DFT results

compound  space group  system  theory  remark  result  lab value
FeF$_{2}$  -  thin film exposing the (001) face, ~10 Å thick, outermost F replaced by H  HSE06  doubtful: the result may owe much to the strain of another method's geometry  electron affinity 2.7 eV  -
MnPt$_{14}$Pd  P4/mmm  neutral Vac$_{\mathrm{Pt}}$ (site 3 of 5), 32-atom supercell  HSE06  -  density of states within about 0.4 eV of the Fermi level 0.630 states/eV per atom; spin polarisation near the Fermi level -37.25 %; net spin moment of the cell 23.86 μB; largest spin moment on one atom 4.379 μB  -
BaSrZrTaO$_{6}$  F-43m  -  SG4  -  volume 14 Å³/atom  -
Zr5Sn3Si  P63/mcm  neutral Sn-on-Si antisite, 36-atom cell  HSE06  -  density of states within about 0.4 eV of the Fermi level 0.446 states/eV per atom  -
Nb$_{5}$Mo$_{4}$Fe  P4/mmm  (101) surface, 9.3 Å slab  HSE06  doubtful  work function 3.5 eV  -
GaAlBN$_{3}$  Cmc2$_{1}$  neutral Al$_{\mathrm{B}}$, 24-atom supercell  HSE06  -  calculated widest gap near the Fermi level 5.032 eV; calculated gap between filled and empty levels 5.032 eV  -
PtGe$_{2}$  P-1  neutral Vac$_{\mathrm{Pt}}$, 36-atom supercell, Ge-rich conditions  PBEsol  -  formation energy 1.6 eV  -
Ag$_{2}$HPO$_{4}$  P3$_{1}$12  -  r²SCAN+rVV10  -  formation energy -1.4 eV/atom  -
In$_{3}$Te$_{2}$  R-3m  (11-20) surface, 8.6 Å slab  HISS  -  density of states within about 0.2 eV of the Fermi level 0.325 states/eV per atom  -
CdZn5O6  C2/m  neutral Zn vacancy (site 3 of 3), 24-atom cell  r²SCAN+D3(BJ)-ATM  -  net spin moment of the cell 2 μB; largest spin moment on one atom 0.186 μB  -
Ba$_{2}$Ir$_{3}$AgSn$_{4}$  P-4m2  neutral Vac$_{\mathrm{Sn}}$ (site 3 of 3), 30 atoms per supercell, pure elements as reference  HSE06  doubtful: it includes the strain energy of another functional's geometry  formation energy 1.2 eV  -
spinel Mg$_{2}$GeO$_{4}$  -  -  PBEsol  -  volume 10 Å³/atom  volume = 10.01 Å³/atom (diffraction)
Ta$_{4}$ZnGaC$_{2}$  P-6m2  Cd$_{\mathrm{Ga}}$, 1 out of 4  r2SCAN  -  lattice constant a 3.111 Å; lattice constant c 13.72 Å; mean distance from the doped site to its 12 nearest neighbours 3.000 Å; change in volume per atom 1.193 %  -
Y2LuAlO6  R-3  neutral H interstitial, 30-atom cell  ωB97X  -  calculated gap between filled and empty levels 5.426 eV; net spin moment of the cell 1 μB; largest spin moment on one atom 0.375 μB  -
Ba$_{2}$Sb$_{2}$As$_{3}$P  P1  -  HSE06  -  calculated band gap 0.0 eV  -
LaYRuPd  F-43m  -  HISS  -  density of states within about 0.4 eV of the Fermi level 0.418 states/eV per atom  -